{"formula": "W3MoS4Te4", "sg": "Cm", "case": "sheet, 2 layers", "xc": "SOGGA", "electron affinity [eV]": 3.75}
{"formula": "SrPdP", "sg": "P63/mmc", "case": "(11-20) facet, slab thickness = 10.2 Å", "xc": "HSE06", "theoretical band gap [eV]": 0.00}
{"formula": "NbW4Mo", "sg": "C2/m", "case": "(100) facet, slab thickness = 3.9 Å", "xc": "HSE06", "work function [eV]": 4.33}
{"formula": "Hf3Zr2S6Te4", "sg": "Cm", "case": "2D sheet, 2L", "xc": "HSE06+D3(BJ)", "work function [eV]": 4.95}
{"formula": "La4CuZn", "sg": "P4/mmm", "case": "neutral Cu on the Zn site, 24 atoms per supercell, pure elements as reference", "xc": "MACE-MPA-0 (machine-learned potential)", "formation energy [eV]": 0.37}
{"formula": "zirconium molybdate", "sg": "P-3m1", "case": "Au on the Mo site, 16.7% Au-doped", "xc": "HSE06+D3(BJ)", "theoretical widest gap near the Fermi level [eV]": 2.485, "theoretical gap between filled and empty levels [eV]": 1.800, "net spin moment of the cell [μB]": 1, "largest spin moment on one atom [μB]": 0.779}
{"formula": "ordered InP0.6As0.4", "sg": "C2", "case": "(100) facet, slab thickness = 14.1 Å", "xc": "PBEsol", "theoretical smallest direct gap [eV]": 0.830, "measured": "InP0.6As0.4 (alloy, F-43m): band gap 0.93 eV (film, 4 K, photoluminescence)"}
{"formula": "HfZr2TiN4", "sg": "I-4m2", "case": "neutral Hf on the Ti site, periodic cell with 32 atoms", "xc": "LDA", "density of states within about 0.4 eV of the Fermi level [states/eV per atom]": 0.362}
{"formula": "ordered Ta0.5Nb0.5Ge2", "sg": "C2/m", "case": "(110) facet, slab thickness = 9.4 Å", "xc": "TM", "theoretical band gap [eV]": 0.00}
{"formula": "CoPdPt2Cu10", "sg": "Pm", "xc": "LDA", "net magnetic moment [μB/atom]": 0.11}
{"formula": "Bi3InSe6", "sg": "Cm", "case": "Si on the Bi site (site 1 of 3), site fraction 1/9", "xc": "PBEsol", "theoretical gap between filled and empty levels [eV]": 0.000}
{"formula": "strontia", "case": "(10-11)-cut slab, ca. 15 Å thick", "xc": "PBEsol", "lattice constant a [Å]": 4.236, "lattice constant b [Å]": 12.58, "mean distance to the nearest neighbour [Å]": 2.387, "height between the outermost atoms [Å]": 13.52}
{"formula": "CaRhCoP2", "sg": "I-4m2", "case": "neutral P on the Rh site, periodic cell with 25 atoms", "xc": "HSE06", "density of states within about 0.4 eV of the Fermi level [states/eV per atom]": 0.258, "spin polarisation near the Fermi level [%]": 6.69, "net spin moment of the cell [μB]": 7.222, "largest spin moment on one atom [μB]": 1.647}
{"formula": "Ti5Sb3", "case": "(101)-cut slab, about 7 Å thick, with niobium in place of the outermost titanium", "xc": "PBEsol", "work function [eV]": 4.08}
{"formula": "VPd9Zn2", "sg": "P4/mmm", "xc": "r2SCAN", "lattice constant a [Å]": 3.858, "lattice constant c [Å]": 11.65}
{"formula": "Cs2Sr2AsSb", "sg": "P4mm", "case": "neutral Sr self-interstitial, 24 atoms per supercell, pure elements as reference", "xc": "AM05", "remark": "doubtful: it includes the strain energy of another functional's geometry", "formation energy [eV]": 1.59}